DFT results

DFT (r2SCAN) predicts that GaSb₂Se (R3m) (remark: doubtful: it relaxed to a cell whose proportions differ from the given one's by over 8%) has a volume of 27.8 Å³ per atom.

DFT (r2SCAN) gives Sn₂GeSeTe₂ (P3m1) (-3% biaxial strain parallel to (0001)) a volume of 29.2 Å³ per atom.

DFT-PBEsol predicts that MnSnGe (I4mm) (↑↑ spin arrangement) has a net magnetic moment of 0.76 μB per atom.

rigid-ion Morse (force field) gives Ba₃NiO₄ (R3̄c) (-0.5% biaxial strain parallel to (0001)) an energy relative to the unstrained cell of 0.397 meV/atom and a mean in-plane stress, positive in tension of -0.676 GPa.

As measured, N2 (Pa-3) has an optical gap of 8.5 eV (film, 6 K, VUV absorption). DFT (LDA) gives N (R3̄c) (at 0.5 GPa) (remark: doubtful: the pseudopotential, basis or grid may have caused an error) a calculated smallest direct gap of 6.840 eV.

PET-OMat-S (machine-learned potential) gives LiCl (P63mc) an energy relative to the rocksalt structure of -24.59 meV/atom.

hybrid DFT (HSE06) predicts that Co6AgCu (C2/m) (remark: doubtful: the cell isn't fully relaxed) has a density of states within about 0.2 eV of the Fermi level of 0.230 states/eV per atom, a spin polarisation near the Fermi level of -3.02 % and a largest spin moment on one atom of 2.257 μB.

PBEsol+DMFT predicts that Ru₂PtMn (Pmmm) has a largest lasting moment of a d shell in the paramagnet of 1.366 μB, a largest instantaneous moment of a d shell of 2.483 μB and a mass enhancement of the quasiparticles of 1.822.

DD-r2SCANH gives BaBe2CdB2O6F2 (P-3) a calculated smallest direct gap of 8.428 eV.

EAM (force field) predicts that Au6Cu5 (Immm) has a shear modulus (Hill average) of 25.59 GPa, a Young's modulus (Hill average) of 72.08 GPa, a Poisson's ratio (Hill average) of 0.408, a longitudinal speed of sound in a polycrystal of 3.300 km/s, a transverse speed of sound in a polycrystal of 1.300 km/s and an elastic Debye temperature of 178.1 K.

r2SCAN+rVV10 gives Rh₃P₂ (P4̄m2) a formation energy of -0.76 eV per atom.

PET-OMat-S (machine-learned potential) predicts that Zn₂SnGeAs₄ (Fmm2) has an energy relative to the I-4 order of 1.679 meV/atom.